1. SrTiO3 in P4mm: SCAN volume 12.0 Å³/atom; vs experiment: SrTiO3 (Pm-3m): volume = 11.91 Å³/atom (diffraction)